| Formula | Symmetry | System | Theory | Result | measured |
|---|---|---|---|---|---|
| VW2Si6 | Immm, orthorhombic | - | MACE-MPA-0 (machine-learned potential) | volume per atom 13.3 Å³ per atom | - |
| ordered Ga0.75Al0.25P0.25As0.75 | Amm2, orthorhombic | neutral As interstitial, 32-atom host supercell | GGA-PBE | calculated occupied-unoccupied gap 0.000 eV | - |
| ordered Al0.75Ga0.25Sb | P-43m, cubic | - | GGA-PBE | Voigt–Reuss–Hill shear modulus 29.26 GPa; VRH-averaged elastic modulus E 73.24 GPa; mixing enthalpy with respect to F-43m GaSb and F-43m AlSb 2.235 meV atom⁻¹; Hill-averaged Poisson ratio 0.251; hardness (Vickers, empirical estimate) 4.419 GPa; polycrystalline longitudinal sound velocity 4.470 km s⁻¹ | - |
| rock-salt PbSe | Fm-3m | (001) surface, 6.2 Å film | GGA-PBE | calculated E_g (direct) 1.349 eV | bulk PbSe (rocksalt, Fm-3m): smallest direct gap = 0.29 eV (300 K) |
| Ru2CSi(100) surface | P21, monoclinic | 13.2 Å thick film | GGA-PBEsol | surface energy per unit area 2.16 J/m² | - |
| GaAlO3 | R3c | (11-20) surface, 9.8 Å film | HSE06@PBE | calculated bandgap energy 3.96 eV | GaAlO3 (alloy, R-3c): band gap = 6.45 eV (film, XPS energy-loss onset) |
| W2MoSi6 | C222, orthorhombic | - | HSE06 hybrid DFT | calculated width of the largest electronic gap close to E_F 0.374 eV; calculated occupied-unoccupied gap 0.374 eV | - |
| ordered Sc0.5In0.5N | Pmm2, orthorhombic | - | SCAN | calculated width of the largest electronic gap close to E_F 1.734 eV; calculated occupied-unoccupied gap 1.734 eV | - |
| romarchite (SnO) | - | isolated sheet, 3-layer-thick film | PBEsol+D3 | calculated E_g (direct) 1.727 eV | bulk SnO (P4/nmm): smallest direct gap = 2.27 eV |
| ordered Li0.5Na0.5AgO | C2/c, monoclinic | neutral Li-site vacancy, 24-atom supercell, referenced to the pure elements | MACE-MPA-0 (machine-learned potential) | formation energy 3.03 eV | - |
| Au2TlGa3 | Fmm2, orthorhombic | - | GGA-PBE | electronic density of states near the Fermi level (within about 0.4 eV) 0.372 states/eV per atom | - |
| TiSnS4 | - | (110)-cut slab, ~8 Å thick, indexed on the ordered crystal's axes, outermost S replaced by Te | r2SCAN meta-GGA | IP 5.75 eV | - |
| Te | Pm-3m | - | LAK | calculated bandgap energy 0.00 eV | Te (hexagonal, P3121): band gap = 0.34 eV |
| VWN2 | Imm2 | (100) surface, 7.0 Å film | r2SCAN meta-GGA | mean nearest-neighbor separation 2.042 angstrom; film thickness t from the outermost nuclear positions 5.431 angstrom; min. internuclear distance 1.963 angstrom | - |
| MgTe | - | (001)-cut slab, approx. thickness 12 Å, S instead of the outermost Te | HSE06@PBE | calculated bandgap energy 1.80 eV | - |
| ordered W0.5Mo0.5Si2(100) surface | C2/m, monoclinic | 15.7 Å thick film | GGA-PBEsol | mean nearest-neighbor separation 2.560 angstrom; film thickness t from the outermost nuclear positions 14.16 angstrom; min. internuclear distance 2.512 angstrom | - |